Calculated properties

DFT-r2SCAN predicts that orthorhombic Ag2CdSnS2Se2 (space group Fmm2) has a calculated maximum bandgap in the neighbourhood of the Fermi energy of 0.332 eV and a calculated ε(lowest unoccupied) − ε(highest occupied) of 0.332 eV. r2SCAN0 predicts that vanadium replacing molybdenum in monoclinic Sr2CaMoO6 (strontium calcium molybdenum oxide) (space group P21/c) (1 out of 4) has a calculated maximum bandgap in the neighbourhood of the Fermi energy of 2.522 eV, a calculated ε(lowest unoccupied) − ε(highest occupied) of 1.857 eV, a M_tot per cell of 1 Bohr magnetons and a largest atomic spin magnetic moment of 0.286 Bohr magnetons. Experimentally, undoped Sr2CaMoO6 (P21/c) has a band gap of 2.7 eV (powder, diffuse reflectance). DFT-PBEsol predicts that triclinic Mg7PTe8 (space group P1) (mid pair) has a calculated maximum bandgap in the neighbourhood of the Fermi energy of 0.933 eV and a calculated ε(lowest unoccupied) − ε(highest occupied) of 0.933 eV. r2SCAN+D3(BJ)-ATM predicts that neutral antisite antimony on the tellurium sublattice (Sb_Te) (next to 2 Bi, 3 Li and 1 Sb) in monoclinic Li2BiSbTe4 (space group P2/m) (32-atom host supercell) has a calculated maximum bandgap in the neighbourhood of the Fermi energy of 1.046 eV and a calculated ε(lowest unoccupied) − ε(highest occupied) of 0.000 eV. HSE12s gives tetragonal intermetallic Ca8AuBi5 (space group I-4) a calculated maximum bandgap in the neighbourhood of the Fermi energy of 0.946 eV and a calculated ε(lowest unoccupied) − ε(highest occupied) of 0.946 eV. DSH predicts that barium replacing strontium (Ba_Sr) in trigonal Sr2CaO3 (strontium calcium oxide) (space group P-3m1) (1 out of 8) has a calculated maximum bandgap in the neighbourhood of the Fermi energy of 6.266 eV and a calculated ε(lowest unoccupied) − ε(highest occupied) of 6.266 eV. DFT-HSE06 gives beta-Ga2Se3 (space group Cc) a calculated maximum bandgap in the neighbourhood of the Fermi energy of 2.106 eV and a calculated ε(lowest unoccupied) − ε(highest occupied) of 2.106 eV. As measured, it has a band gap of 1.98 eV (β, 300 K, electrical). vdW-DF3-opt1 predicts that strontium replacing lanthanum (Sr_La) in monoclinic Rb2LaBiS4 (rubidium lanthanum bismuth sulfide) (space group P2/m) (1 out of 4) has a calculated maximum bandgap in the neighbourhood of the Fermi energy of 1.925 eV and a calculated ε(lowest unoccupied) − ε(highest occupied) of 0.000 eV. DFT-HSE06 gives triclinic Al12GeP7As2Sb2 (space group P1) (mid pair) a calculated maximum bandgap in the neighbourhood of the Fermi energy of 0.912 eV and a calculated ε(lowest unoccupied) − ε(highest occupied) of 0.000 eV. r2SCAN+D3(BJ)-ATM predicts that selenium replacing iodine (Se_I) in orthorhombic PtBr2I2 (space group Cmmm) (1 out of 10) has a calculated maximum bandgap in the neighbourhood of the Fermi energy of 0.439 eV and a calculated ε(lowest unoccupied) − ε(highest occupied) of 0.439 eV. HSE12 predicts that tellurium replacing chlorine (Te_Cl) in a sheet of MnSn2O2Cl2 (1 out of 10) (remark: not the ground state; doubtful: the step to a band edge, which was taken from another method's bands, may not hold here) has a calculated maximum bandgap in the neighbourhood of the Fermi energy of 2.324 eV. DFT (LDA) gives rhombohedral Ag3NO3Se (space group R3c) a calculated maximum bandgap in the neighbourhood of the Fermi energy of 0.646 eV and a calculated ε(lowest unoccupied) − ε(highest occupied) of 0.646 eV. DFT-r2SCAN gives cubic ordered FrCl0.25Br0.75 (space group Pm-3m) a calculated maximum bandgap in the neighbourhood of the Fermi energy of 4.469 eV and a calculated ε(lowest unoccupied) − ε(highest occupied) of 4.469 eV. DFT-HSE06 predicts that Mo substituting for Sc in delafossite ScCuO2 (space group R-3m) (1 in 7) has a calculated maximum bandgap in the neighbourhood of the Fermi energy of 2.764 eV and a calculated ε(lowest unoccupied) − ε(highest occupied) of 2.764 eV. Experimentally, undoped ScCuO2 (3-layer polytype, R-3m) has an optical gap of 3.88 eV (powder, UV-vis absorption spectra). sX-LDA predicts that the neutral sulfur vacancy (V_S) (site 2 of 3) in a sheet of Sb2S3 (antimony trisulfide) (30-atom host supercell) has a calculated maximum bandgap in the neighbourhood of the Fermi energy of 0.980 eV and a calculated ε(lowest unoccupied) − ε(highest occupied) of 0.980 eV. EV93 gives Ru substituting for Ga in wurtzite GaAs (space group P63mc) (1 in 24) a calculated maximum bandgap in the neighbourhood of the Fermi energy of 0.776 eV and a calculated ε(lowest unoccupied) − ε(highest occupied) of 0.000 eV. Experimentally, undoped GaAs (F-43m) has a band gap of 1.4 eV (300 K).